Simulation summary

GeSn<sub>3</sub>Si<sub>2</sub>N<sub>8</sub> (C2) by DFT-PBE => calculated E<sub>g</sub> 1.12 eV
2H-SiGe by GW (G0W0@PBEsol) => calculated E<sub>g</sub> 0.85 eV; vs measured: Si0.5Ge0.5 (alloy, amorphous): optical gap 1.45 eV (film, hydrogenated a-Si,Ge:H, about 50 at.% Ge, glow discharge, Tauc plot)
HfGeSi (F222) by MS2 => calculated E<sub>g</sub> 0.00 eV
SnPbGe<sub>2</sub>Se<sub>4</sub> (Pm), (001) biaxial strain, ε = +2.25% by rVV10 => calculated E<sub>g</sub> 0.67 eV
Ga<sub>4</sub>TeSe<sub>3</sub> (P3m1) by DFT-HSE06 => calculated E<sub>g</sub> 1.42 eV
Nb<sub>2</sub>O<sub>5</sub> (Pmm2) by HSE06@PBE => calculated E<sub>g</sub> 3.26 eV; vs measured: Nb2O5 (phase not stated): band gap 3.4 eV (approximate)
InGa<sub>2</sub>Al<sub>3</sub>N<sub>6</sub> (P3m1), [0001] axis strained uniaxially by -1% by PBE0@PBE => calculated E<sub>g</sub> 3.14 eV
Na<sub>2</sub>H<sub>4</sub>NiSe<sub>2</sub>O<sub>10</sub> (P-1), (100) biaxial strain, ε = -2% by r2SCAN0 => calculated E<sub>g</sub> 6.07 eV
Y<sub>2</sub>TaNbO<sub>8</sub> (P2) by DFT-PBEsol => calculated E<sub>g</sub> 3.55 eV
CuAlC2O6 (R-3), +1.5% biaxial strain in the (0001) plane by GW (G0W0@PBE) => calculated E<sub>g</sub> 3.38 eV
Ni3Sb (Pm-3m) by rSCAN => calculated E<sub>g</sub> 0.00 eV
hexagonal GaP, -1.5% equibiaxial strain in (0001), other strain components zero by HSE06@PBE => calculated E<sub>g</sub> 2.11 eV; vs measured: GaP (wurtzite, P63mc): band gap 2.13 eV (nanostructure, 4 K)
rock-salt FeN, fixed VN cell by WC => calculated E<sub>g</sub> 0.00 eV
A-type Sc<sub>2</sub>O<sub>3</sub> by GW (G0W0@PBE) => calculated E<sub>g</sub> 5.43 eV; vs measured: Sc2O3 (Ia-3): band gap 6.3 eV
rhombohedral BiFeO3 (R3c), at 2.5 GPa by DFT-PBEsol => calculated E<sub>g</sub> 1.04 eV
Mg<sub>4</sub>H<sub>2</sub>O<sub>5</sub> (P-3m1), [1-100] axis strained uniaxially by +1.5% by r2SCAN+rVV10 => calculated E<sub>g</sub> 4.99 eV